First-principles data

FeNi$_{3}$ in Fm$\bar{3}$m by AM05 → volume 10.7 Å³/atom; vs experiment: FeNi3 (Pm-3m): volume 11.14 Å³/atom (diffraction)